First-principles data

| Compound | Space group | Case | Functional | Remark | Result | measured |
|---|---|---|---|---|---|---|
| RbPCl6 | C2/m | - | GGA-PBEsol | - | S-wave velocity of the polycrystalline material 1.130 km/s; elastic Debye temperature θD 123.8 K | - |
| MnCo2In3 | Cmmm | - | HSE06 hybrid DFT | doubtful: the cell isn't fully relaxed | lowest optical phonon frequency at Γ (imaginary shown as negative) 60.53 1/cm | - |
| AlBN2 | Pmc21 | biaxially strained by +1% in the (001) plane, cell otherwise fixed | GLLB-SC | - | calculated VBM–CBM gap 6.76 eV | - |
| NaGaS2 | P-3m1 | - | WC+SOC | - | average electron effective mass 0.45 m₀ | - |
| NiAsTe | Pmn21 | on the lattice of NiAsSe | SevenNet-l3i5 (machine-learned potential) | - | lowest optical phonon frequency at Γ (imaginary shown as negative) 87.74 1/cm | - |
| NbCrCo | Imma | at 6 GPa | r2SCAN meta-GGA | - | V/N 12.7 A^3/atom | - |
| CaMgSe2 | R-3m | - | r2SCAN meta-GGA | - | average electron effective mass 0.43 m₀ | - |
| Y2Cu2GeSn | P-6m2 | - | DFT-LDA | - | E_form -0.67 eV per atom | - |
| CsRbHgGeSe4 | I222 | - | GGA-PBEsol | - | E_form -0.70 eV per atom | - |
| Nb4Ni | Fmmm | at 4 GPa | GGA-PBEsol | - | V/N 15.7 A^3/atom | - |
| InGa5As6 | P31m | [11-20] axis strained uniaxially by +1.5% | GGA-PBEsol | - | V/N 23.7 A^3/atom | - |
| ordered Ba2NCl0.5I0.5 | R-3m | - | GGA-PBEsol | doubtful | direction-averaged optical dielectric constant 5.752; directionally averaged long-wavelength refractive index 2.398 | - |
| PbZnTe2 | P-4m2 | - | HISS | - | average electron effective mass 0.74 m₀ | - |
| Li3PSSe3 | Cm | - | MACE-MPA-0 (machine-learned potential) | - | V/N 23.0 A^3/atom | - |
| KNaLiSb | R3m | - | PET-OMat-S (machine-learned potential) | - | C44 4.97 GPa; Poisson's ratio νH in the Hill approximation 0.213; speed of sound (longitudinal, polycrystalline) 3.264 km/s; S-wave velocity of the polycrystalline material 1.970 km/s; elastic Debye temperature θD 201.2 K | - |
| YZrIr2Al | F222 | - | mBEEF | - | V/N 19.5 A^3/atom | - |
| ordered Al0.5Ga0.5Sb0.25As0.75 | Pmm2 | (001) biaxial strain, ε = +0.75% | GGA-PBEsol | without LO-TO splitting | highest-frequency Γ mode without LO–TO splitting 363 1/cm | - |
| CaSnSb2O8 | Cmmm | - | PBEsol+D3(BJ) | doubtful: it includes the strain energy of another functional's geometry | E_form -1.89 eV per atom | - |
| Ba2HfZrSi2O10 | P-1 | - | HSE06 hybrid DFT | - | E_form -3.26 eV per atom | - |
| MoRu2Co | P4/mmm | - | MS2 | - | D(E) averaged from about 0.2 eV below to about 0.2 eV above EF 0.785 states/eV per atom; average band velocity magnitude at EF 4.180 10⁵ m/s | - |
| Sc4As3Se | Cmmm | - | OFR2 | - | D(E) averaged from about 0.2 eV below to about 0.2 eV above EF 0.242 states/eV per atom | - |
| ordered CdSnS1.5Te0.5 | Amm2 | with the lattice vectors of Pb2Sn2S3Te | r2SCAN+rVV10 | - | D(E) averaged from about 0.2 eV below to about 0.2 eV above EF 0.077 states/eV per atom | - |
| TlSe-type In0.5Ga0.5Te | I4/mcm | (110) biaxial strain, ε = +2% | r2SCAN meta-GGA | doubtful | lowest optical phonon frequency at Γ (imaginary shown as negative) -34.85 1/cm | - |
| YClI2 | C2/m | - | SCAN | - | calculated VBM–CBM gap 3.42 eV | - |
| MnAlSn | Pnma | (001) biaxial strain, ε = -0.8% | r2SCAN meta-GGA | - | V/N 15.2 A^3/atom | - |
| NaSbS2 | R3m | - | HSE06 hybrid DFT | - | V/N 23.1 A^3/atom | NaSbS2 (P-1): volume 23.95 Å³/atom (diffraction) |
| HfAuCuZn | F-43m | - | optB86b-vdW | without LO-TO splitting | highest-frequency Γ mode without LO–TO splitting 151 1/cm | - |
| NbWTiC3 | P3m1 | - | r2SCAN+rVV10 | - | E_form -0.05 eV per atom | - |
| CoPdCu2In | P3m1 | - | r2SCAN meta-GGA | not the ground state | net magnetic moment μ 0.38 μB/atom | - |
| ordered Sc0.25Ga0.5Al0.25N | Cmmm | (010) biaxial strain, ε = +3% | HSE06 hybrid DFT | - | calculated direct band gap 1.621 eV; E_strain 17.87 meV/atom; average in-plane normal stress (+ tensile, − compressive) 9.350 GPa | - |
| MgAg2SnTe4 | I-4 | [100] axis strained uniaxially by +2.4% | r2SCAN meta-GGA | - | E_strain 1.376 meV/atom; uniaxial stress (+ tensile, − compressive) 0.561 GPa | - |
| LuCd | R-3m | - | r2SCAN meta-GGA | - | D(E) averaged from about 0.4 eV below to about 0.4 eV above EF 0.640 states/eV per atom | - |